With PBEsol, we obtain for MnNa3O4 [I-42m] a largest atomic spin magnetic moment of 1.609 Bohr magnetons.

With PBEsol, we obtain for SnNiAu2 [P4/mmm] a wavenumber of the lowest-lying optical phonon at the Brillouin zone centre (negative if imaginary) of 23.58 cm-1.

With HSE06, we obtain for Ge6SSe4Te [Cm] an E_f of -0.14 eV atom⁻¹.

Calculations on LaNiO3 [R-3c] (+3% biaxial strain in the (0001) plane, other dimensions held) with BLYP yield a DOS within ~0.2 eV of E_F of 0.416 states/eV per atom.

With PBEsol, we obtain for Al4Ru5W [P4/mmm] a DOS within ~0.2 eV of E_F of 0.733 states/eV per atom.

Calculations on C10H8Br2Fe [P2_1] with r²SCAN+D3(BJ) yield a wavenumber of the lowest-lying optical phonon at the Brillouin zone centre (negative if imaginary) of 28.22 cm-1.

Calculations on MnCo2Ni8 [C2/m] with MACE-MPA-0 (machine-learned potential) yield a wavenumber of the lowest-lying optical phonon at the Brillouin zone centre (negative if imaginary) of 140.6 cm-1.

Experiment gives CO2 (Pa-3) a volume of 14.82 Å³/atom (150 K, diffraction). Calculations on CO2 (carbon dioxide) [P4_2/mnm] with LDA yield an atomic volume of 11.4 Å³ per atom.

Calculations on CoFe4Se8 [C2/m] with r2SCAN yield an E_f of -0.26 eV atom⁻¹.

With PET-OMat-S (machine-learned potential), we obtain for CrMo2N [P6_3/mmc] an E_f of 0.11 eV atom⁻¹.

With MACE-MPA-0 (machine-learned potential), we obtain for Ba2TiMoO6 [Fm-3m] (remark: without LO-TO splitting) an ω_max(Γ) of 687 cm-1.

With PBEsol+DMFT, we obtain for NbCrN [P4/nmm] a highest long-lived on-site d-electron moment in the paramagnetic (PM) phase of 0.112 Bohr magnetons, a maximum instantaneous local moment of a d shell of 1.909 Bohr magnetons and a mass enhancement factor of 1.217.

Calculations on ZnHg3Cd2Te6 [Cm] (at 4 GPa) with r2SCAN yield an atomic volume of 31.6 Å³ per atom.

With PET-OMat-S (machine-learned potential), we obtain for SnAu2Sb [P-6m2] a wavenumber of the lowest-lying optical phonon at the Brillouin zone centre (negative if imaginary) of 44.17 cm-1.

With r2SCAN, we obtain for SnCrMn2S6 [R3] a crystallographic density D_x of 4.093 g/cc, an average nearest-neighbor distance ⟨d_NN⟩ of 2.455 Å, an a-axis length of 6.268 Å, a cell parameter along the c axis of 16.92 Å and a mean distance between the tin site and the 6 closest atoms of 2.592 Å.

Calculations on WHfZr2N4 [C2/m] with SevenNet-l3i5 (machine-learned potential) yield an E_f of -1.25 eV atom⁻¹.

Calculations on CaPb2B6O12 [R-3] (-1.5% biaxial strain parallel to (0001)) with MS-PBEl yield a hole effective mass (harmonic mean over directions) of 1.551 mₑ.

Calculations on MoAlN2 [P-3m1] with optB86b-vdW yield an atomic volume of 9.2 Å³ per atom.

Calculations on Ag5Se2Cl [C2/m] with rSCAN yield a calculated bandgap of 1.19 eV.

Calculations on Mg3SnSSe3 [Cm] with MACE-MPA-0 (machine-learned potential) yield a wavenumber of the lowest-lying optical phonon at the Brillouin zone centre (negative if imaginary) of 74.50 cm-1.

Calculations on L21 SnFe2Ti with PBEsol yield a DOS within ~0.2 eV of E_F of 0.270 states/eV per atom, an average v_F of 1.531 10⁵ m/s, a Voigt–Reuss–Hill shear modulus of 117.5 GPa, a Hill-averaged Young's modulus of 296.7 GPa, a single-crystal elastic constant C11 of 359.8 GPa and a single-crystal elastic constant C12 of 131.9 GPa.

As measured, C10H24N2NiO6 (C2) has a volume of 8.98 Å³/atom (293 K, diffraction). With rVV10, we obtain for C10H24N2NiO6 [C2] (remark: doubtful: two programs disagree under rVV10) an atomic volume of 8.7 Å³ per atom.

With MACE-MPA-0 (machine-learned potential), we obtain for ReW5Ta [Fmm2] an E_f of 0.00 eV atom⁻¹.

Calculations on Lu2Ba2O5 [Ima2] with r2SCAN yield an atomic volume of 17.9 Å³ per atom.

Calculations on RhSn2 [Cmce] (-1% biaxial strain in the (010) plane) with PBEsol yield a DOS within ~0.4 eV of E_F of 0.376 states/eV per atom, a strain energy per atom of 2.770 meV/atom and an average in-plane stress (σ_xx + σ_yy)/2 (tensile > 0) of -2.178 GPa.

Calculations on KTlS [Pnma] with PET-OMat-S+D3(BJ) (machine-learned potential) yield an E_f of -0.82 eV atom⁻¹.

With PBEsol, we obtain for GaFe8P4 [I4/m] an atomic volume of 11.6 Å³ per atom.

With vdW-DF2, we obtain for Ca2TeF2 [P-3m1] (-1% biaxial strain parallel to (11-20)) (remark: doubtful) a hole effective mass (harmonic mean over directions) of 0.700 mₑ.

Calculations on Sn2Ni2Cu7Sb [P-3m1] with PBEsol yield an atomic volume of 13.6 Å³ per atom.

Calculations on Pt5Ta3 [Cmmm] with LDA yield a calculated bandgap of 0.00 eV.

With optB88-vdW, we obtain for Sn3Ti3Sc2Zr [Amm2] an E_f of -0.32 eV atom⁻¹.

Calculations on Bi2PbTe2Se2 [P2/m] (uniaxial [100] strain of -1.5%) with N12-SX yield a calculated minimum direct band gap of 0.803 eV.